First-principles data

Formula, Space group, Case, Functional, Result, experiment
S2 Sn1 Zn1, -, "freestanding sheet, on the lattice of SnZnSe2", DFT-PBE, hole eff. mass (directional harmonic avg.) 1.280 m₀, -
ScNbP2I2, Pm, -, vdW-DF-C09, hole eff. mass (directional harmonic avg.) 0.552 m₀, -
ordered Sn0.5Ge0.5N, Ima2, +0.5% biaxial strain in the (001) plane, DFT (r2SCAN), hole eff. mass (directional harmonic avg.) 0.532 m₀, -
Ni1 O6 Sr2 W1, Fm-3m, on the lattice of Ba2NiWO6, mBJ, hole eff. mass (directional harmonic avg.) 0.770 m₀; maximum atom-resolved spin moment 1.821 μ_B, "Ni1 O6 Sr2 W1 (I4/m): ordered moment 1.9 μB (for Ni, give or take 0.2, at 1.5 K, by neutron diffraction, on a powder)"
YGa5N6, P3m1, -, DFT (LDA), hole eff. mass (directional harmonic avg.) 0.655 m₀, -
Cd5 Hg1 Se5 Te1, P3m1, -, LAK, hole eff. mass (directional harmonic avg.) 0.270 m₀, -
Ag1 Li3 O3, P4_2/mnm, -, DFT (r2SCAN), hole eff. mass (directional harmonic avg.) 1.770 m₀, -
ordered W0.75Mo0.25S2, Imm2, "+2.25% biaxial strain in the (010) plane, other dimensions held", DFT (LDA), hole eff. mass (directional harmonic avg.) 0.587 m₀, -
B2 Cd1 I8, P-3m1, on the lattice of ZnB2I8, PBEsol+D3(BJ), hole eff. mass (directional harmonic avg.) 1.173 m₀, -
Be3 Cd3 S1 Se5, P3m1, -, WC, hole eff. mass (directional harmonic avg.) 0.420 m₀, -
ordered In0.125Ga0.875Se0.875S0.125, P3m1, +1.5% shear strain between [1-100] and [0001], PBE+D3(BJ), hole eff. mass (directional harmonic avg.) 0.235 m₀; energy relative to the unstrained structure 0.154 meV atom⁻¹; τ 0.137 GPa, -
O6 Si2 Ti1, C2, -0.5% biaxial strain in the (100) plane, DFT-PBEsol, hole eff. mass (directional harmonic avg.) 2.772 m₀; energy relative to the unstrained structure 0.268 meV atom⁻¹; ⟨σ∥⟩ (tension positive) -0.202 GPa, -